With AM05, we obtain for CaZn$_{2}$In [#225] (remark: doubtful) a mean Fermi velocity of 10.28 10⁵ m/s. Calculations on Ba$_{2}$H$_{3}$Br [#164] (in the unit cell of Ba$_{2}$H$_{3}$I) with DFT (LDA) yield a lowest optical phonon at the zone centre (negative if imaginary) of 65.30 cm⁻¹, a mean electronic relative permittivity of 4.578, a long-wavelength refractive index (mean over directions) of 2.140 and a birefringence (extraordinary less ordinary index) of -0.156. Calculations on aluminum diboride [#191] with DFT (PBEsol) yield a resistivity times mean free path, ρλ (along c) of 6.745 10⁻¹⁶ Ω m². With DFT (LDA), we obtain for NaAg$_{4}$Cl$_{5}$ [#139] a hole mass (harmonic mean over directions) of 0.785 m_e. Calculations on CaMg$_{2}$La [#225] with PET-OMAD-S (machine-learned potential) yield a formation energy of -0.1 eV/atom. Calculations on thallium tantalum selenide [#217] with hybrid DFT (HSE06) yield a formation energy of -0.7 eV/atom. With DFT (r2SCAN), we obtain for Cd$_{4}$Zn$_{2}$STe$_{5}$ [#156] a volume of 31 Å³/atom. With r2SCAN+D3(BJ), we obtain for HfPt$_{4}$Se$_{9}$Te [#156] (ε$_{biax}$ = +1.6% in the (0001) plane) a lowest optical phonon at the zone centre (negative if imaginary) of 17.55 cm⁻¹. With hybrid DFT (HSE06), we obtain for Mg$_{4}$CuAg$_{2}$ [#166] a calculated band gap of 0.0 eV. With rVV10, we obtain for ZrSHCl [#160] (+2.4% uniaxial deformation along [1$\bar{1}$00], cell otherwise fixed) a lowest optical phonon at the zone centre (negative if imaginary) of 167.2 cm⁻¹. Calculations on ScHfRuPt [F-43m] with hybrid DFT (HSE06) yield a density of states within about 0.2 eV of the Fermi level of 0.575 states/eV per atom and a mean Fermi velocity of 5.398 10⁵ m/s. Calculations on CaHgO$_{2}$ [#194] with LAK yield a calculated smallest direct gap of 2.615 eV. With DFT (r2SCAN), we obtain for MgCoGe [#129] (ε$_{biax}$ = +1.5% in the (001) plane) a volume of 15 Å³/atom. Calculations on In5Al3Sb8 [R3m] with DFT (PBEsol) yield an elastic constant C44 of 20.60 GPa, a Poisson's ratio (Hill average) of 0.283, a Vickers hardness (empirical estimate) of 3.541 GPa, a longitudinal speed of sound in a polycrystal of 3.861 km/s, a transverse speed of sound in a polycrystal of 2.123 km/s and an elastic Debye temperature of 220.8 K. With LDA+U, we obtain for MoGeO$_{2}$ [#12] (in the unit cell of MoSnO$_{2}$) a density of states within about 0.4 eV of the Fermi level of 0.420 states/eV per atom and a largest spin moment on one atom of 2.392 μB. With SOGGA11, we obtain for HfIrCu4 [F-43m] a volume of 14 Å³/atom. With DFT (PBEsol), we obtain for MgLa$_{2}$TiO$_{6}$ [#12] a static dielectric constant of 37. In the lab, La(Mg0.5Ti0.5)O3 (alloy, P21/c) shows a static permittivity of 29 (ceramic, at microwave frequency). With PET-OMAD-S (machine-learned potential), we obtain for PbSi$_{5}$C$_{6}$ [#21] a shear modulus (Hill average) of 132.2 GPa, a Young's modulus (Hill average) of 322.7 GPa, a Poisson's ratio (Hill average) of 0.220, a longitudinal speed of sound in a polycrystal of 8.503 km/s, a transverse speed of sound in a polycrystal of 5.092 km/s and an elastic Debye temperature of 745.5 K. With DFT (PBEsol), we obtain for Mn3Pb [P63/mmc] a bulk modulus of 133 GPa. With DFT (r2SCAN), we obtain for In3AlP3As [Pmm2] (remark: without LO-TO splitting) a highest zone-center phonon of 394 cm-1. Calculations on SnGe$_{6}$Si [#156] with HISS yield a calculated band gap of 0.3 eV. With Stillinger-Weber (force field), we obtain for Cd$_{5}$S$_{2}$Se$_{2}$Te [#44] a bulk modulus of 53 GPa. With DFT (PBEsol), we obtain for lithium niobate [#99] a volume of 12 Å³/atom. In the lab, LiNbO3 (R3c) shows a volume of 10.63 Å³/atom (293 K, diffraction). Calculations on Ba$_{5}$SrO$_{2}$Se$_{4}$ [#12] with DFT (PBEsol) (remark: without LO-TO splitting) yield a highest zone-center phonon of 284 cm-1.